Compound  Symmetry  Method  Atomic volume [Å³ per atom]  experiment
La3AlO  Pm-3m  r²SCAN  25.6  -
rhombohedral Mo4Ru  R-3m  r²SCAN  15.3  -
monoclinic CaSc4O6  C2/m  r²SCAN  12.1  -
orthorhombic BaTm2O4  Cmcm  r²SCAN  15.1  -
monoclinic Zr4Co2In5  P2/m  r2SCAN+rVV10  20.0  -
Na2Te4O9  P-1  r²SCAN  15.6  Na2Te4O9 (Pccn): volume = 15.48 Å³/atom (298 K, diffraction)
orthorhombic Hf2Ir5Si3  Cmc21  r²SCAN  15.0  -
hexagonal Sr7Ag3  P63mc  r²SCAN  40.7  -
monoclinic RbFeTi3O8  Cm  r2SCAN+U  11.9  -
Hf3RhO  Cmcm  r²SCAN  16.2  -
LiMg2GaSe4  I-42m  r2SCAN+rVV10  24.6  -
tetragonal Zr2Nb2C3  P4/mmm  r²SCAN  13.7  -